Simulation summary

PdTaNbSe6 (Cm), under biaxial strain of -0.75% in the (001) plane
functional: r²SCAN+rVV10
longest distance from Ta to its first shell of neighbours: 2.734 Å
strain normal to the (001) plane: 0.256 %

BaCaTi2O6 (Fm-3m), under biaxial strain of +2% in the (110) plane
functional: GGA-PBEsol
volume: 12.3 Å³/atom

fcc Al
functional: r²SCAN
density of states within about 0.2 eV of the Fermi level: 0.357 states/eV per atom
mean Fermi velocity: 15.25 10⁵ m/s

2H-SiGe, +2% strain along [1-100], no Poisson relaxation
functional: GGA-PBE
remark: without LO-TO splitting
highest zone-center phonon frequency: 391 cm-1
measured: Si0.5Ge0.5 (diamond-type random alloy, Fd-3m): highest zone-centre phonon = 490 cm⁻¹ (film, 300 K, Raman scattering)

hexagonal MgB2
functional: rev-vdW-DF2
theoretical band gap: 0.00 eV
measured: band gap = 0 eV (a metal, no gap)

SrSnO3 (P4/mbm)
functional: DFT-LDA
formation energy: -2.63 eV/atom

Ca3NSb (Pm-3m)
functional: GGA-PBEsol
hole mass (harmonic mean over directions): 0.138 m_e
shear modulus (Hill average): 53.10 GPa
Young's modulus (Hill average): 124.1 GPa
elastic constant C11: 135.0 GPa
elastic constant C12: 25.97 GPa

InSe, atomically thin sheet
functional: HSE
theoretical band gap: 2.23 eV

sulvanite Cu3NbSe4
functional: HSE
theoretical smallest direct gap: 2.749 eV
measured: smallest direct gap = 2.45 eV (powder, optical absorption)

MgO2 (Pa-3), +1% biaxial strain in the (110) plane, other dimensions held
functional: HSE06@PBE
theoretical smallest direct gap: 6.595 eV
measured: MgO2 (Pa-3): optical gap = 4.41 eV (nanostructure, UV-Vis absorption)

4H-GaSe
functional: r²SCAN
theoretical smallest direct gap: 1.323 eV
measured: GaSe (P63mc): band gap = 3.5 eV (film, 1 layer, 77 K, scanning tunnelling spectroscopy)

HfGeO4 (P-4m2)
functional: WC
mean electron effective mass: 0.23 m_e

Pb5S4Se (I-4m2)
functional: RPBE
remark: doubtful
hole mass (harmonic mean over directions): 0.675 m_e

HfZrO4 (Pmmn)
functional: GGA-PBEsol
lattice constant a: 3.573 Å
lattice constant b: 3.573 Å
lattice constant c: 10.31 Å
density: 8.422 g/cm³
mean distance to the nearest neighbour: 2.072 Å
shortest distance from Zr to another atom: 2.071 Å

Ge3Si3N8 (R3)
functional: PET-OMat-S (machine-learned potential)
elastic constant C44: 108.4 GPa

MgZn4O5 (R-3m)
functional: GGA-PBE
lowest optical phonon at the zone centre (negative if imaginary): 75.37 cm⁻¹

AuCuSn2 (R3), +2% (0001) biaxial strain, out-of-plane dimension fixed
functional: r²SCAN
mean distance to the nearest neighbour: 2.671 Å
shortest distance from Cu to its first shell of neighbours: 2.499 Å
longest distance from Cu to its first shell of neighbours: 2.935 Å

gamma-CuBr, under biaxial strain of +2% in the (111) plane
functional: PET-MAD-S 1.6 (machine-learned potential)
energy relative to the unstrained cell: 4.381 meV/atom
mean in-plane stress, positive in tension: 1.518 GPa

FeCoPdNi (Pmmm)
functional: RPBE
remark: doubtful
mean Fermi velocity: 3.365 10⁵ m/s

Ga2AlN2P (P3m1)
functional: optB88-vdW
density of states within about 0.4 eV of the Fermi level: 0.066 states/eV per atom

ScSb3Se2Te4 (R3m)
functional: PBE+D3(BJ)
lattice constant a: 4.137 Å
lattice constant c: 58.88 Å
density: 6.155 g/cm³
mean distance to the nearest neighbour: 2.896 Å

RuCuAg (I4mm)
functional: WC
density of states within about 0.2 eV of the Fermi level: 0.887 states/eV per atom
mean Fermi velocity: 3.954 10⁵ m/s

ZrRuN2 (R-3m)
functional: r²SCAN
lowest optical phonon at the zone centre (negative if imaginary): 90.33 cm⁻¹

AuAgSn3 (C2), +4.5% uniaxial strain along [100]
functional: r²SCAN
longest distance from Au to its first shell of neighbours: 2.944 Å
mean transverse strain: -2.043 %

LuYAl2O6 (Imm2)
functional: MACE-MPA-0 (machine-learned potential)
volume: 10.2 Å³/atom

WSTe, sheet
functional: r²SCAN+rVV10
remark: doubtful
electron affinity: 3.11 eV

CuGaCr4S8 (F-43m), +1% uniaxial strain along [111]
functional: GGA-PBE
net magnetic moment: 0.85 μB/atom

HfSiC2 (P3m1)
functional: GGA-PBE
bulk modulus: 164 GPa

CaF2-type NiSi2, at a pressure of 1.5 GPa
functional: RPBE
volume: 13.6 Å³/atom
measured: NiSi2 (Fm-3m) at ambient pressure: volume = 13.17 Å³/atom (diffraction)

Na2LiAlF6 (Fm-3m)
functional: r²SCAN
theoretical smallest direct gap: 7.739 eV

Na2Mn3Ge5O14 (P-1)
functional: r²SCAN
largest spin moment on one atom: 4.510 μB

Zr3GeO8 (Pmmm), uniaxial strain ε = +2% along [010]
functional: LAK
theoretical smallest direct gap: 1.920 eV